{"compound": "Sr2ZnNAs", "space_group": "P21/m", "system": "(100) surface, 6.5 Å film", "method": "r2SCAN", "electron affinity χ [eV]": 1.60}
{"compound": "NbO2F", "space_group": "Imma", "method": "HSE06", "calculated energy band gap [eV]": 3.41, "expt.": "NbO2F (alloy, Pm-3m): band gap = 3.1 eV (diffuse reflectance)"}
{"compound": "TaRuPd₂", "space_group": "P4/mmm", "system": "Nb incorporated on the Ta sublattice (Nb_Ta), site fraction 1/8", "method": "PBEsol", "ΔE_sub [eV]": 0.25}
{"compound": "Mg2ScNbO6", "space_group": "R3", "system": "Hf substituting for Nb, 1 in 4", "method": "r²SCAN+D3(BJ)", "ΔE_sub [eV]": 0.81}
{"compound": "La₃Co", "space_group": "Pnma", "system": "(001)-oriented surface, 6.5 Å thin film", "method": "PBEsol", "surface energy σ [J/m²]": 0.95}
{"compound": "stannite-type Cu₂CoGeS₄", "system": "Ga incorporated on the Ge sublattice (Ga_Ge), site fraction 1/4", "method": "r²SCAN+rVV10", "remark": "not the ground state; doubtful: the moment doesn't fit the electron count, so bands are partly filled on this k-mesh", "total magnetic moment per cell [μB]": 11.77, "largest single-site spin moment (m_max) [μB]": 2.315}
{"compound": "tetragonal BaO₂", "system": "Al incorporated on the O sublattice (Al_O), site fraction 1/32", "method": "WC", "total magnetic moment per cell [μB]": 0.919, "largest single-site spin moment (m_max) [μB]": 0.026}
{"compound": "Ti3ZnAl", "space_group": "C2/c", "system": "In substituting for Al, 1 in 6", "method": "HISS", "average DOS within approximately ±0.4 eV of the Fermi level [states/eV per atom]": 0.587}
{"compound": "La2Ir2Ni", "space_group": "Immm", "method": "r2SCAN", "a-axis lattice constant [Å]": 4.277, "b lattice parameter [Å]": 5.675, "unit cell dimension c [Å]": 8.656, "density [g/cm³]": 11.39, "avg. NN distance rNN [Å]": 2.714, "minimum interatomic distance [Å]": 2.540}
{"compound": "Ta2NbIr", "space_group": "P42/mmc", "system": "Pt substituting for Ir, 1 in 8", "method": "r2SCAN", "ΔE_sub [eV]": 0.17}
{"compound": "Pt₂Al₃", "space_group": "P3̄m1", "system": "(112̄0)-oriented surface, 6.3 Å thin film", "method": "vdW-DF-cx", "remark": "doubtful", "average DOS within approximately ±0.2 eV of the Fermi level [states/eV per atom]": 0.317}
{"compound": "HgIn4P4S", "space_group": "R3m", "system": "(11-20) surface, 8.3 Å film", "method": "N12-SX", "ionization potential (IP) [eV]": 5.75}
{"compound": "Ca₂Pd₃Bi", "space_group": "R3̄m", "method": "r2SCAN", "a-axis lattice constant [Å]": 5.686, "unit cell dimension c [Å]": 13.57}
{"compound": "YInV2O8", "space_group": "I-4m2", "system": "(100) surface, 3.5 Å film", "method": "r2SCAN", "ionization potential (IP) [eV]": 7.54}
{"compound": "Be₁₇Ta₂", "space_group": "R3̄m", "system": "neutral Be vacancy (V_Be) (10-fold site), 38 atoms per supercell", "method": "HISS", "average DOS within approximately ±0.4 eV of the Fermi level [states/eV per atom]": 0.153}
{"compound": "YRuGa₃", "space_group": "Pm3̄m", "system": "Ge incorporated on the Ga sublattice (Ge_Ga) (14-fold site), site fraction 1/18", "method": "HSE06", "average DOS within approximately ±0.4 eV of the Fermi level [states/eV per atom]": 0.318}
{"compound": "CoIn2O4", "space_group": "Fd-3m", "system": "neutral In vacancy, 28-atom cell", "method": "PBEsol0", "calculated widest gap in the density of states around EF [eV]": 1.242, "calculated energy of the lowest unoccupied state relative to the highest occupied state [eV]": 0.890, "total magnetic moment per cell [μB]": 15, "largest single-site spin moment (m_max) [μB]": 2.995}
{"compound": "Nb4MoCN4", "space_group": "P3m1", "system": "neutral N-on-C antisite, 40-atom cell, from the pure elements", "method": "PET-OMat-S (machine-learned potential)", "formation energy E_f [eV]": -0.90}
{"compound": "Sc₂HfCu", "space_group": "P4/mmm", "method": "LDA", "remark": "doubtful: it includes the strain energy of another functional's geometry", "heat of formation [eV per atom]": -0.06}
{"compound": "TaTi₃Si₂Ge₂", "space_group": "Pmm2", "system": "Zr incorporated on the Ta sublattice (Zr_Ta), site fraction 1/4", "method": "HSE06", "remark": "doubtful: it includes the strain energy of another functional's geometry", "ΔE_sub [eV]": -0.62}
{"compound": "2H-WS₂", "space_group": "P6₃/mmc", "system": "Pb incorporated on the W sublattice (Pb_W), site fraction 1/8", "method": "DD-r²SCANH", "remark": "doubtful: the moment doesn't fit the electron count, so bands are partly filled on this k-mesh", "total magnetic moment per cell [μB]": 1, "largest single-site spin moment (m_max) [μB]": 0.212}
{"compound": "BeHgZn₃Te₅", "space_group": "Imm2", "system": "(100)-oriented surface, 4.3 Å thin film", "method": "r2SCAN", "ionization potential (IP) [eV]": 5.20}
{"compound": "Mg3Pd4Al2", "space_group": "P-3m1", "system": "neutral Mg-on-Al antisite, 36-atom cell", "method": "r2SCAN", "average nearest-neighbor outward relaxation at the defect site [Å]": 0.066, "largest displacement of a host atom [Å]": 0.074}
{"compound": "SiGe", "space_group": "R3", "system": "neutral Ge vacancy (V_Ge) (next to 2 Ge and 2 Si), 32 atoms per supercell", "method": "GFN1-xTB (tight binding)", "calculated energy of the lowest unoccupied state relative to the highest occupied state [eV]": 0.000}
{"compound": "rock-salt MgSe", "space_group": "Fm-3m", "system": "V substituting for Mg, 1 in 16", "method": "PBEsol+SOC", "total magnetic moment per cell [μB]": 3, "largest single-site spin moment (m_max) [μB]": 2.553, "largest single-atom μ_orb (magnitude) [μB]": 0.022}
{"compound": "Zr₂ZnSi", "space_group": "Amm2", "system": "(010)-oriented surface, 9.5 Å thin film", "method": "vdW-DF3-opt2", "average DOS within approximately ±0.2 eV of the Fermi level [states/eV per atom]": 0.900}
{"compound": "WRh5", "space_group": "P-62m", "method": "SCAN", "average DOS within approximately ±0.4 eV of the Fermi level [states/eV per atom]": 0.988}
{"compound": "Rh₄Ni", "space_group": "Immm", "system": "(001)-oriented surface, 6.6 Å thin film", "method": "r²SCAN+SOC", "calculated energy band gap [eV]": 0.00}
{"compound": "ScInS₂", "space_group": "R3̄m", "system": "(112̄0)-oriented surface, 3.7 Å thin film", "method": "r2SCAN", "electron affinity χ [eV]": 3.40}
{"compound": "SrZn₃Ga₂", "space_group": "P6/mmm", "method": "optPBE-vdW", "average DOS within approximately ±0.4 eV of the Fermi level [states/eV per atom]": 0.341}
{"compound": "In₄Te₂SeS", "space_group": "R3m", "system": "Cl incorporated on the Te sublattice (Cl_Te) (site 2 of 2), site fraction 1/8", "method": "HSE06+D3(BJ)", "remark": "doubtful: it includes the strain energy of another functional's geometry", "ΔE_sub [eV]": 0.14}
{"compound": "Sc2S3", "space_group": "Fddd", "system": "(010) surface, 5.1 Å film", "method": "r²SCAN+rVV10", "surface energy σ [J/m²]": 0.67}